TiVO4 [Pc, monoclinic], ε_biax = +3% in the (010) plane
functional: PW91
magnetic moment: 0.17 Bohr magnetons per atom

MnFePd6 [Fm-3m, cubic]
functional: LDA
magnetic moment: 1.08 Bohr magnetons per atom

Mn4CdO8 [R-3m]
functional: PBE+U
magnetic moment: 1.08 Bohr magnetons per atom

Fe2Co2PtNi7 [Pmm2, orthorhombic], +4.5% (001) biaxial strain, out-of-plane dimension fixed
functional: GGA-PBE
magnetic moment: 1.16 Bohr magnetons per atom

Ca2MnCr3O9 [P2_1/m, monoclinic]
functional: r²SCAN
magnetic moment: 0.73 Bohr magnetons per atom

Co4Pd8PbSb3 [Pmm2, orthorhombic]
functional: GGA-PBE
magnetic moment: 0.40 Bohr magnetons per atom

EuIr2Ge2 [I4/mmm, tetragonal]
functional: revPBE
magnetic moment: 1.38 Bohr magnetons per atom

VReS4 [P-6m2, hexagonal], keeping the MoReS4 lattice
functional: rev-vdW-DF2
magnetic moment: 0.10 Bohr magnetons per atom

O3-type sodium thiochromite, ε_biax = -1% in the (0001) plane
functional: GGA-PBE
magnetic moment: 0.75 Bohr magnetons per atom

Mg2RuMnO6 [P21/c]
functional: r²SCAN
magnetic moment: 0.10 Bohr magnetons per atom

FeNbAs2Cl2 [P-6m2, hexagonal], (0001)-layered antiferromagnetic order
functional: r²SCAN
magnetic moment: 0.00 Bohr magnetons per atom

Sr3LaCoO6 [R-3c]
functional: PBE+U
magnetic moment: 0.00 Bohr magnetons per atom

alpha-manganese monotelluride [P6_3/mmc, hexagonal], uniaxial [1-100] strain of +0.5%
functional: GGA-PBEsol
magnetic moment: 0.00 Bohr magnetons per atom

rock-salt iron monoxide
functional: revPBE
magnetic moment: 2.00 Bohr magnetons per atom

L10 NiFe, ε_biax = +3% in the (110) plane
functional: GGA-PBEsol
magnetic moment: 1.57 Bohr magnetons per atom
experimental value: unstrained NiFe (alloy, Fm-3m): saturation moment per atom 1.64 μB (magnetic induction)

Co5Ni3SiGe3 [P3m1, trigonal], at 12 gigapascals
functional: r²SCAN
magnetic moment: 0.31 Bohr magnetons per atom

FePtSb [P-62m, hexagonal]
functional: LDA
magnetic moment: 0.84 Bohr magnetons per atom

NbZrCrN3 [I4mm]
functional: GGA-PBE
remark: not the ground state
magnetic moment: 0.38 Bohr magnetons per atom

CuCd5O6 [P31m, trigonal]
functional: revTPSS
magnetic moment: 0.09 Bohr magnetons per atom

MnTaPSb [P3m1, trigonal], at 2 gigapascals
functional: AM05
magnetic moment: 0.45 Bohr magnetons per atom

ThCr2Si2-type LaCo2P2
functional: vdW-DF-C09
magnetic moment: 0.20 Bohr magnetons per atom
experimental value: saturation moment per atom 0.156 μB (tetragonal, magnetic measurement)

AuNi3 [Pmmm, orthorhombic]
functional: revTPSS
magnetic moment: 0.45 Bohr magnetons per atom
experimental value: Ni0.75Au0.25 (alloy, Fm-3m): saturation moment per atom 0.32 μB (quenched solid solution, from saturation magnetisation extrapolated to 0 K)

iron platinum (FePt) [Pm-3m, cubic]
functional: GGA-PBEsol
magnetic moment: 1.71 Bohr magnetons per atom
experimental value: FePt (L1_0, P4/mmm): saturation moment per atom 1.7 μB (approximate value, magnetometry)

RbFeTlF6 [Imma, orthorhombic]
functional: r²SCAN
magnetic moment: 0.00 Bohr magnetons per atom